Simulation summary

TaW3S7Se (space group Pm), substitutional Cl impurity at the S site (ClS) (site 5 of 7), sublattice concentration 1/28
functional: PET-OMat-S (machine-learned potential)
remark: doubtful: it includes the strain energy of another functional's geometry
energy of substitution: -0.1 eV

AgAlSSe (space group I212121), substitutional Cl impurity at the Se site (ClSe), sublattice concentration 1/8
functional: DFT-HSE06
theoretical largest Eg near the Fermi energy: 2.217 eV
theoretical energy gap between occupied and unoccupied states: 0.000 eV

BaAg2GaSn (space group P4/nmm), (100) surface, 4.7 Å film
functional: DFT-PBEsol
workfunction: 3.3 eV

calcium scandate (space group Cmcm)
functional: DFT-r2SCAN
formation energy from the elements: -3.7 eV/atom

LiCuAl2Se4 (space group I-42m)
functional: PBEsol+U
atomic volume: 22 Å³ per atom

PtSbAs (space group P21/c), (001)-oriented surface, 6.3-Å-thick slab
functional: HISS
remark: doubtful: it includes the strain energy of another functional's geometry
γ_surf: 0.9 J/m2

CdIn2SiAs4 (space group I-42m), neutral As monovacancy (VAs), supercell size: 32 atoms, reference: pure elements
functional: MACE-MPA-0 (machine-learned potential)
formation enthalpy: 2.0 eV

CsGaCl3 (space group P-1)
functional: DFT-r2SCAN
remark: doubtful
hole conductivity effective mass (directional harmonic mean): 1.996 m0

SrGeN2 (space group I-42d)
functional: vdW-DF-cx
remark: doubtful
hole conductivity effective mass (directional harmonic mean): 1.029 m0

IrNi7GeSi7 (space group Pm)
functional: DFT-r2SCAN
lattice parameter along the a axis: 5.194 Å
unit-cell parameter b: 3.358 Å
cell parameter along the c axis: 11.39 Å

IrNi3CuAl5 (space group P4mm), (110)-oriented surface, 8.2-Å-thick slab
functional: DFT-r2SCAN
workfunction: 4.9 eV

FeCoPd2Ni5 (space group Cm)
functional: DFT-HSE06
formation energy from the elements: -0.2 eV/atom

CaIrO3-type magnesium metagermanate
functional: HISS
theoretical largest Eg near the Fermi energy: 5.971 eV
theoretical energy gap between occupied and unoccupied states: 5.971 eV
experimental value: MgGeO3 (Pbca): optical gap 5.68 eV (polycrystal, 295 K, diffuse reflectance)

Pt3NiO8 (space group R-3m), sheet, 1 layer
functional: r2SCAN+rVV10
theoretical minimum direct energy gap: 1.191 eV

NbMo3S4Se4 (space group Pmm2), neutral Mo monovacancy (VMo) (site 1 of 3), supercell size: 24 atoms, reference: pure elements
functional: r2SCAN+D3(BJ)
formation enthalpy: 6.2 eV

NbWMoS6 (space group P3m1), substitutional Sb impurity at the S site (SbS) (site 1 of 6), sublattice concentration 1/24
functional: vdW-DF2
remark: doubtful: it includes the strain energy of another functional's geometry
energy of substitution: 2.8 eV

Sr2Au3Zn4Sn (space group P-4m2), substitutional Ba impurity at the Sr site (BaSr), with 25% barium
functional: TM
density of states within about 0.4 eV of the Fermi energy: 0.467 states/eV per atom

Sr3HfFeRuO9 (space group P3m1)
functional: DFT-r2SCAN
crystal density: 6.720 g cm⁻³
mean NN distance: 2.099 Å
lattice parameter along the a axis: 5.566 Å
cell parameter along the c axis: 6.836 Å
average nearest-neighbor distance around Fe (CN = 6): 1.906 Å
average nearest-neighbor distance around Ru (CN = 6): 1.969 Å

V8W5 (space group R-3m), neutral W monovacancy (v_{W}) (6-fold site), supercell of 52 atoms
functional: r2SCAN+SOC
density of states within about 0.4 eV of the Fermi energy: 0.882 states/eV per atom

Sc3VRu4 (space group R-3m), W substituting for V, 1 in 4
functional: DFT-HSE06
energy of substitution: 0.0 eV

Ca2Mg3La (space group P4/mmm), neutral Mg on the La site (MgLa), supercell size: 72 atoms, reference: pure elements
functional: DFT-r2SCAN
formation enthalpy: 0.4 eV

Pt3Al2 (space group P63/mmc)
functional: DFT-PBEsol
lowest optical-branch frequency at the BZ center (negative for an imaginary mode): -37.40 cm-1

Ba2Ti5O9 (space group P4/mmm), neutral Ti monovacancy (VTi) (6-fold site), supercell of 32 atoms
functional: DFT-r2SCAN
density of states within about 0.4 eV of the Fermi energy: 0.292 states/eV per atom

Sr3CaIr2Rh6 (space group R3m)
functional: DFT-r2SCAN
formation energy from the elements: -0.3 eV/atom